Crystal	Space group	Case	Functional	Remark	Result	measured
Sc12V8C19	R3m	-	DFT (r2SCAN)	the magnetic order is undecided	net spin moment 0.02 μB per atom	-
Ba2RuGe3	P-62m	-	DFT (r2SCAN)	-	mean atomic volume 25.9 Å³ per atom	-
Nb2WMo2O14	C2/m	-	r2SCAN+rVV10	-	formation energy from the elements -2.42 eV per atom	-
WMoS4	Pmma	-	hybrid DFT (HSE06)	-	calculated E_gap 1.42 eV	WMoS4 (alloy, P63/mmc): band gap = 1.4 eV (photoluminescence at ambient conditions)
(0001) TaMo3N6 surface	P63/mcm	-	DFT (r2SCAN)	-	work function Φ 6.98 eV	-
DySbTe	P4/nmm	-	DFT (r2SCAN)	-	mean atomic volume 28.1 Å³ per atom	-
(112) TiGaAl2 surface	I4/mmm	slab: large	the study of adsorption in BEEF-vdW (on RPBE's structures)	-	Bayesian error estimate σ for the adsorption energy of hydrogen (BEEF-vdW) 0.07 eV; Bayesian error estimate σ for the adsorption energy of nitrogen (BEEF-vdW) 0.35 eV; BEEF-vdW error estimate for the adsorption energy of hydrogen relative to that of nitrogen 0.30 eV	-
NaO3	Pcca	-	hybrid DFT (HSE06)	-	calculated lowest direct bandgap 3.37 eV	-
Ga12O17	P63/mmc	-	DFT (r2SCAN)	-	net spin moment 0.00 μB per atom	-
(001) NbMo2Au2 surface	I4/mmm	-	r2SCAN+rVV10	-	E_surf 1.75 J/m²	-
Sr12Ge3SiO8	I23	-	DFT (r2SCAN)	-	calculated E_gap 1.35 eV	-
K2Ge2SiO7	P21	-	DFT (r2SCAN)	-	mean atomic volume 14.9 Å³ per atom	-
BaZr6Pb	Cmcm	-	DFT-PBEsol	-	calculated E_gap 0.00 eV	-
LiSbSeS	Pnma	-	r2SCAN+rVV10	-	formation energy from the elements -0.76 eV per atom	-
Cs2SrNi4Ge4	I4/mmm	-	r2SCAN+rVV10	-	formation energy from the elements -0.32 eV per atom	-
ScHf3N5	Cm	-	DFT (r2SCAN)	-	calculated E_gap 1.29 eV	-
Ca2Hg3CdO6	C2/m	-	DFT (r2SCAN)	-	compression modulus 81 GPa	-
V7Te10	C2/m	-	r2SCAN+rVV10	-	density ρ 6.56 g/cm^3; E_compound − E_competing phases 22 meV atom⁻¹; E_coh per atom 4.07 eV per atom; electronic DOS g(EF) 0.45 per eV per atom	-
Cs2PtZnBi2	P-4m2	-	r2SCAN+rVV10	-	mean atomic volume 34.6 Å³ per atom	-
Th2Ru2In	Cmmm	-	DFT-PBEsol	-	formation energy from the elements -0.46 eV per atom	-
AlTe	P2/m	-	r2SCAN+rVV10	-	density ρ 3.96 g/cm^3; E_compound − E_competing phases 51 meV atom⁻¹; E_coh per atom 3.50 eV per atom	-
BeGeAsP	Cc	-	DFT (r2SCAN)	-	mean atomic volume 18.6 Å³ per atom	-
Sc6Pd7Al16	Fm-3m	-	DFT (r2SCAN)	-	compression modulus 114 GPa	-
V2Pt	Cmcm	-	DFT (r2SCAN)	-	shear modulus μ 64 GPa; E 171 GPa	-